Task: estimate the DFT-HSE06 result for UVC2 (Pnma) (+1.5% uniaxial strain along [001]).
Answer: theoretical energy band gap 0.0 eV

Q: What does DFT-r2SCAN give for hexagonal NpF₃ (neptunium trifluoride) (P6₃/mmc, hexagonal) (remark: doubtful)?
A: The theoretical energy band gap is 0.0 eV.

Task: estimate the DFT-HSE06 result for tetragonal AgBiTe₂ (silver bismuth telluride) (I4̄2d, tetragonal).
Answer: theoretical energy band gap 1.3 eV
When AgBiTe2 (rocksalt (B1), Fm-3m) is measured, the band gap is 0.3 eV.

Task: estimate the DFT-r2SCAN result for grattarolaite (Fe₃PO₇) (R3m, rhombohedral) (remark: not the ground state).
Answer: theoretical energy band gap 1.2 eV

Q: What does r²SCAN-L give for SrMgSn2Se4 (Cmmm) (+3% biaxial strain in the (100) plane, other dimensions held)?
A: The theoretical energy band gap is 0.0 eV.

Q: What does DFT-r2SCAN give for tetragonal TaWNb₂Si₄P₄ (I4mm, tetragonal)?
A: The theoretical energy band gap is 0.0 eV.

Task: estimate the DFT-r2SCAN result for Cu8GaGe2 (Immm).
Answer: theoretical energy band gap 0.0 eV

Q: What does WC give for cubic intermetallic TiCrIrZn (F4̄3m, cubic) (-3% uniaxial strain along [001])?
A: The theoretical energy band gap is 0.0 eV.

Q: What does DFT-r2SCAN give for trigonal lithium manganese iridium oxide LiMnIrO₆ (P312, trigonal) (remark: doubtful)?
A: The theoretical energy band gap is 0.0 eV.

Task: estimate the rMS-RPBEl result for tetragonal B₂Sc₃N₄P (I4̄m2, tetragonal).
Answer: theoretical energy band gap 0.6 eV

Task: estimate the M06-SX result for tetragonal ZrNbSi₂Sb₂ (P4mm, tetragonal).
Answer: theoretical energy band gap 0.0 eV

Q: What does DFT-HSE06 give for orthorhombic cesium aluminum selenide CsAlSe₂ (Immm, orthorhombic) (at 8 GPa)?
A: The theoretical energy band gap is 3.2 eV.

Task: estimate the DFT-HSE06 result for tetragonal intermetallic IrPtAg₂Al₄ (P4mm, tetragonal) (-1.5% uniaxial strain along [100]).
Answer: theoretical energy band gap 0.0 eV

Task: estimate the HSE12s result for monoclinic C₂H₄Sb₄ (P2₁/c, monoclinic) (+2% biaxial strain in the (010) plane, other dimensions held).
Answer: theoretical energy band gap 0.0 eV

Q: What does DFT-HSE06 give for monoclinic BiAsSe₃ (P2₁/m, monoclinic)?
A: The theoretical energy band gap is 1.0 eV.

Task: estimate the LDA (VWN) result for ScRh (P4/mmm).
Answer: theoretical energy band gap 0.0 eV
When ScRh (CsCl type, Pm-3m) is measured, the band gap is 0 eV (a metal, no gap).

Q: What does EV93 give for C26H10N4 (P-1) (at 2 GPa)?
A: The theoretical energy band gap is 0.6 eV.

Task: estimate the DFT-HSE06 result for Rb2SeCl4Br2 (I4/mmm).
Answer: theoretical energy band gap 2.9 eV

Q: What does DFT-HSE06 give for Ag4InGaAl2S8 (Amm2)?
A: The theoretical energy band gap is 2.1 eV.

Task: estimate the DFT-HSE06 result for NbAg4 (R-3m).
Answer: theoretical energy band gap 0.0 eV

Q: What does HISS give for trigonal intermetallic Rh₄NiCu₅ (P3m1, trigonal) (+0.5% biaxial strain in the (0001) plane)?
A: The theoretical energy band gap is 0.0 eV.

Task: estimate the HSE06@PBE result for orthorhombic LaHfNO₂ (Pmma, orthorhombic) (at 2.5 GPa).
Answer: theoretical energy band gap 2.5 eV
In the lab, LaHfNO2 (Pnma) at ambient pressure shows a band gap of 3.35 eV.

Task: estimate the DFT (LDA) result for CoAlNO (Pmc21) (remark: not the ground state).
Answer: theoretical energy band gap 0.0 eV

Task: estimate the DFT-HSE06 result for trigonal strontium magnesium iron oxide Sr₃MgFe₂O₉ (P3̄m1, trigonal).
Answer: theoretical energy band gap 1.2 eV